We ran MACE-MPA-0+D3(BJ) (machine-learned potential) on AlGaP2 (P3m1) and found that its cell volume per atom is 20 Å³ per atom.

We ran DFT-PBEsol on HfSi3O8 (Fmm2) and found that its cell volume per atom is 20 Å³ per atom.

When ZrSi2N4 (Pm) is calculated with MACE-MPA-0 (machine-learned potential), the cell volume per atom is 12 Å³ per atom.

When rock-salt PbSe (Fm-3m) (-1.6% biaxial strain in the (001) plane) is calculated with DFT (r2SCAN), the cell volume per atom is 29 Å³ per atom. Experimentally, unstrained PbSe (Fm-3m) has a volume of 28.71 Å³/atom (diffraction).

When Sn2Si4C3Ge3 (P3m1) is calculated with rev-vdW-DF2, the cell volume per atom is 17 Å³ per atom.

When AlMgTi6C2 (P4/mmm) is calculated with MACE-MPA-0 (machine-learned potential), the cell volume per atom is 15 Å³ per atom.

When PbSi5Ge6 (P3m1) (-1% uniaxial strain parallel to [0001]) is calculated with AM05, the cell volume per atom is 23 Å³ per atom.

We ran SevenNet-0 (machine-learned potential) on Sr2Pd2In (C2/c) (+4.5% biaxial strain in the (100) plane) and found that its cell volume per atom is 27 Å³ per atom. Measurements on unstrained Sr2Pd2In (C2/c) find a volume of 25.54 Å³/atom (diffraction).

We ran DFT (LDA) on SnBiSbSe4 (R3m) and found that its cell volume per atom is 27 Å³ per atom.

When Al2ScN3 (P3m1) is calculated with LAK, the cell volume per atom is 12 Å³ per atom.

We ran PET-OMat-S (machine-learned potential) on MoZrSe5 (Pm) (at p = 2.5 GPa) (remark: doubtful: the cells may differ in a second way, such as a distortion that only some of them made, so their differences needn't come from the stated change) and found that its cell volume per atom is 25 Å³ per atom.

When GaIn2AsSb2 (P3m1) is calculated with r2SCAN+D4, the cell volume per atom is 30 Å³ per atom.

We ran DFT-PBE on CuAu-I-type MnPt (remark: not the ground state) and found that its cell volume per atom is 15 Å³ per atom. Measurements on MnPt (P4/mmm) find a volume of 14.66 Å³/atom (diffraction).

When YAl3Ga2N6 (P3m1) (-1.2% biaxial strain in the (0001) plane) is calculated with DFT-PBEsol, the cell volume per atom is 9 Å³ per atom.

When NaNiF3 (Pm-3m) is calculated with DFT-PBEsol (remark: doubtful), the cell volume per atom is 12 Å³ per atom. Experimentally, NaNiF3 (Pnma) has a volume of 11.42 Å³/atom (diffraction).

When NbBiLi2O6 (R3) (+1.5% uniaxial strain parallel to [0001]) is calculated with PET-OMat-S (machine-learned potential), the cell volume per atom is 12 Å³ per atom.

When TiSi2C3 (I-4m2) ((001) plane strained biaxially by +1%) is calculated with DFT-PBE, the cell volume per atom is 12 Å³ per atom.

When rutile TiO2 (P42/mnm) ((001) plane strained biaxially by -1.5%) is calculated with GFN1-xTB (tight binding), the cell volume per atom is 9 Å³ per atom. Experimentally, unstrained TiO2 (P42/mnm) has a volume of 10.40 Å³/atom (diffraction).

We ran PET-OMAD-S (machine-learned potential) on KLaZrTiO6 (F-43m) and found that its cell volume per atom is 13 Å³ per atom.

When TiSnPb2O6 (P4/mmm) is calculated with MACE-MPA-0 (machine-learned potential), the cell volume per atom is 13 Å³ per atom.

We ran DFT (r2SCAN) on Ti3Hf2C2N3 (R3m) and found that its cell volume per atom is 11 Å³ per atom.

When face-centered cubic Cu (+2.4% uniaxial strain parallel to [111]) is calculated with revTPSS, the cell volume per atom is 11 Å³ per atom. When unstrained Cu (Fm-3m) is measured, the volume is 11.81 Å³/atom (diffraction).

When AlScYLaO6 (R3) is calculated with DFT-PBE, the cell volume per atom is 12 Å³ per atom.

We ran SevenNet-0 (machine-learned potential) on Ga2Sc2YN5 (Immm) and found that its cell volume per atom is 12 Å³ per atom.